Calculated properties

InS, ultrathin sheet, +0.8% uniaxial strain in its plane, at right angles to a shortest lattice vector; HSE06+D3(BJ)-ATM; calculated smallest valence-to-conduction band gap at the same k-point: 2.880 eV
OsCa<sub>2</sub>H<sub>6</sub> (Fm-3m), +1% biaxial strain in the (110) plane; PBE; calculated smallest valence-to-conduction band gap at the same k-point: 2.717 eV
Bi<sub>2</sub>Se<sub>2</sub>ICl (Pmn2<sub>1</sub>); HSE06@PBE; calculated smallest valence-to-conduction band gap at the same k-point: 2.362 eV
AsSbSTe2 (R3m), at 1 GPa; GW (G0W0@PBE) (remark: doubtful: the step to a band edge, which was taken from another method's bands, may not hold here); calculated smallest valence-to-conduction band gap at the same k-point: 0.329 eV
ordered Hf<sub>0.5</sub>Zr<sub>0.5</sub>O<sub>2</sub> (Cmmm); PBE0@PBE; calculated smallest valence-to-conduction band gap at the same k-point: 6.470 eV
CdZnS2 (R3m), on the lattice of CdZnSe2; HSE06@PBE; calculated smallest valence-to-conduction band gap at the same k-point: 1.973 eV
AlGa<sub>4</sub>P<sub>2</sub>As<sub>3</sub> (R3m); HSE06; calculated smallest valence-to-conduction band gap at the same k-point: 1.968 eV
Ba3HfZr2O9 (Cmmm); HSE06@PBE; calculated smallest valence-to-conduction band gap at the same k-point: 5.374 eV
ordered Mg<sub>0.5</sub>Zn<sub>0.5</sub>O (Cm); r2SCAN; calculated smallest valence-to-conduction band gap at the same k-point: 2.371 eV [expt.: Mg0.5Zn0.5O (alloy, P63mc): band gap 4.5 eV (film)]
WSeTe, sheet, +0.75% uniaxial strain along a shortest lattice vector; LDA; calculated smallest valence-to-conduction band gap at the same k-point: 1.509 eV
ferroelectric TaLiO<sub>3</sub> (R3c), +1.5% uniaxial strain along [11-20], other dimensions held; r2SCAN; calculated smallest valence-to-conduction band gap at the same k-point: 4.309 eV [expt.: unstrained TaLiO3 (R3c): smallest direct gap 4.9 eV (298 K)]
Ti<sub>2</sub>CaSrO<sub>6</sub> (P4/mmm); HSE06; calculated smallest valence-to-conduction band gap at the same k-point: 3.382 eV
CSi<sub>11</sub> (C2); PBE; calculated smallest valence-to-conduction band gap at the same k-point: 0.394 eV
ordered Sn<sub>0.25</sub>Si<sub>0.75</sub> (R3m); HSE06@PBE; calculated smallest valence-to-conduction band gap at the same k-point: 0.814 eV
ordered Sn<sub>0.5</sub>Si<sub>0.5</sub>O<sub>2</sub> (Cmmm); LDA; calculated smallest valence-to-conduction band gap at the same k-point: 2.080 eV
LiBH<sub>8</sub>O<sub>7</sub> (P-1); HSE06@PBE; calculated smallest valence-to-conduction band gap at the same k-point: 6.377 eV
Mg2GeO4 (P-3m1), +1.6% uniaxial strain along [11-20]; HSE06@PBE; calculated smallest valence-to-conduction band gap at the same k-point: 5.387 eV [expt.: Mg2GeO4 (spinel, Fd-3m): optical gap 5.1 eV (film, spectroscopic ellipsometry)]
YLuSi2O7 (C2), at 1.5 GPa; HSE06; calculated smallest valence-to-conduction band gap at the same k-point: 6.643 eV
Hf<sub>3</sub>Ge<sub>3</sub>N<sub>8</sub> (R3); PBE; calculated smallest valence-to-conduction band gap at the same k-point: 1.249 eV
In3GaSe3S (P3m1), at 1 GPa; HSEsol; calculated smallest valence-to-conduction band gap at the same k-point: 1.226 eV
paraelectric LiNbO3 (R-3c), at 3 GPa; PBE; calculated smallest valence-to-conduction band gap at the same k-point: 2.717 eV [expt.: LiNbO3 (R3c) at ambient pressure: smallest direct gap 4.0 eV (single crystal, 298 K, direct transition)]
SnZrPb<sub>2</sub>O<sub>6</sub> (Pmm2); r2SCAN; calculated smallest valence-to-conduction band gap at the same k-point: 3.092 eV
C (Fd-3m), -0.75% biaxial strain in the (111) plane; GW (G0W0@PBE); calculated smallest valence-to-conduction band gap at the same k-point: 7.190 eV [expt.: unstrained C (diamond, Fd-3m): smallest direct gap 7.3 eV]
InAs (Pa-3); B3LYP (remark: doubtful: the run may have ended in a false, metastable or unconverged electronic or spin state); calculated smallest valence-to-conduction band gap at the same k-point: 0.524 eV [expt.: InAs (zinc blende, F-43m): band gap 0.36 eV]
InAl<sub>2</sub>Sc<sub>3</sub>Y<sub>2</sub>N<sub>8</sub> (Pmm2), +1.8% shear strain between [100] and [010]; HSE06+D3(BJ)-ATM; calculated smallest valence-to-conduction band gap at the same k-point: 1.719 eV
Bi2ScSbSe2Te4, sheet, +3% biaxial strain in its plane; GLLB-SC; calculated smallest valence-to-conduction band gap at the same k-point: 1.800 eV
MoSSe, ultrathin sheet; r2SCAN+rVV10; calculated smallest valence-to-conduction band gap at the same k-point: 1.689 eV
ordered Ga<sub>0.25</sub>Al<sub>0.75</sub>N (P3m1), -1.5% biaxial strain in the (0001) plane; PW91; calculated smallest valence-to-conduction band gap at the same k-point: 3.289 eV [expt.: Ga0.25Al0.75N (alloy, wurtzite, P63mc): band gap 5.25 eV (film, 300 K, deep-UV photoluminescence)]
TiMg<sub>2</sub>GeO<sub>6</sub> (R3); HSE06; calculated smallest valence-to-conduction band gap at the same k-point: 4.926 eV
Ti<sub>2</sub>ZrPb<sub>3</sub>O<sub>9</sub> (Cm); HSE06; calculated smallest valence-to-conduction band gap at the same k-point: 3.867 eV
InAlSb2 (P-4m2), -2.25% biaxial strain in the (001) plane, other dimensions held; r2SCAN; calculated smallest valence-to-conduction band gap at the same k-point: 1.211 eV
AlY<sub>3</sub>O<sub>6</sub> (Cm), at 4 GPa; LDA; calculated smallest valence-to-conduction band gap at the same k-point: 3.948 eV